Simulation summary

Q: What does vdW-DF give for SrZnSi2N4 [I-4]?
A: The hole mass (harmonic mean over directions) is 1.711 m_e.

Task: estimate the PET-OMAD-S (machine-learned potential) result for MgRh5 [R32] (at 6 GPa) (remark: without LO-TO splitting).
Answer: top optical phonon 352 cm-1

Q: What does r2SCAN give for orthorhombic NbKO3 (+1.2% equibiaxial strain in (001))?
A: The longest distance from K to its first shell of neighbours is 2.966 Å and the strain normal to the (001) plane is -0.692 %.

Q: What does r2SCAN give for CsIF6 [R-3m] (remark: doubtful: two programs disagree under PBEsol)?
A: The lattice constant a is 5.865 Å and the lattice constant c is 16.32 Å.

Task: estimate the SOGGA result for Ga2Au5Ag [I4/mmm].
Answer: energy of formation -0.09 eV/atom

Task: estimate the r2SCAN result for ordered HgS0.25Se0.5Te0.25 [P-4m2] (with the lattice vectors of Cd4SSe2Te) (remark: without LO-TO splitting).
Answer: top optical phonon 226 cm-1

Task: estimate the PET-OMat-S+D3(BJ) (machine-learned potential) result for ordered In0.75Al0.25P0.75Sb0.25 [Pmm2] (+2% equibiaxial strain in (100)) (remark: without LO-TO splitting).
Answer: top optical phonon 376 cm-1

Q: What does MACE-MPA-0 (machine-learned potential) give for GaGePb [R-3m]?
A: The lowest optical phonon at the zone centre (negative if imaginary) is 26.36 cm⁻¹.

Q: What does r2SCAN+SOC give for RhIr2Mg3Si3 [P-62m]?
A: The density of states within about 0.2 eV of the Fermi level is 0.415 states/eV per atom.

Q: What does AM05 give for ordered ZnSe0.125Te0.875 [P3m1] (remark: doubtful: it includes the strain energy of another functional's geometry)?
A: The energy of formation is -0.43 eV/atom.

Task: estimate the r2SCAN result for PdTa [P4/nmm] (-1.6% uniaxial deformation along [100]) (remark: without LO-TO splitting).
Answer: top optical phonon 197 cm-1

Q: What does HSE06 give for ordered K0.5Rb1.5PdH2 [Amm2] (under uniaxial strain of -2.4% in the [010] direction, other dimensions fixed)?
A: The theoretical band gap is 1.55 eV.

Task: estimate the HSE06 result for MgCdHg2S4 [Pm].
Answer: energy of formation -0.68 eV/atom

Q: What does BLYP give for BaHgF4 [P4/mmm]?
A: The lowest optical phonon at the zone centre (negative if imaginary) is 75.86 cm⁻¹.

Q: What does r2SCAN give for ordered Sc0.875In0.125N [P4/mmm]?
A: The mean electron mass is 0.26 m_e.

Q: What does LDA give for ordered Cs0.5Rb0.5K0.75Na0.25S [Fmm2]?
A: The energy of formation is -1.30 eV/atom.

Q: What does r2SCAN+D3(BJ) give for ordered Zr0.5Ti0.5Te2 [P2/m] (under 1.5 GPa pressure)?
A: The lattice constant a is 6.466 Å, the lattice constant b is 3.837 Å, the lattice constant c is 6.676 Å, the density is 6.512 g/cm³, the mean distance to the nearest neighbour is 2.790 Å and the mean distance from the Zr site to its 6 nearest neighbours is 2.862 Å.
When Zr0.5Ti0.5Te2 (P2/m) is measured, c = 6.55 Å (X-ray diffraction, on the paper's own axes).

Task: estimate the PBEsol result for PbSi2Ge2 [Cm].
Answer: volume 24.5 Å³/atom

Q: What does r2SCAN give for Al2B3N4As [Imm2] (on the lattice of Al2B3N4P)?
A: The mean distance to the nearest neighbour is 1.748 Å and the mean distance from the As site to its 4 nearest neighbours is 1.947 Å.

Q: What does PBEsol give for BiCdP [I2_12_12_1]?
A: The lowest optical phonon at the zone centre (negative if imaginary) is 35.77 cm⁻¹.

Task: estimate the HSE06 result for MgLiFrTeSe [C222_1].
Answer: theoretical smallest direct gap 3.235 eV

Task: estimate the PBEsol result for LaRhF6 [R-3].
Answer: energy of formation -2.77 eV/atom

Q: What does PBEsol give for K2TlVSe4 [I-42m] (-1% uniaxial strain along [001])?
A: The energy relative to the unstrained cell is 0.527 meV/atom and the uniaxial stress, positive in tension is -0.580 GPa.

Q: What does PBEsol give for L12 Ni3Ge (under uniaxial strain of +1.6% in the [111] direction, other dimensions fixed) (remark: without LO-TO splitting)?
A: The top optical phonon is 294 cm-1.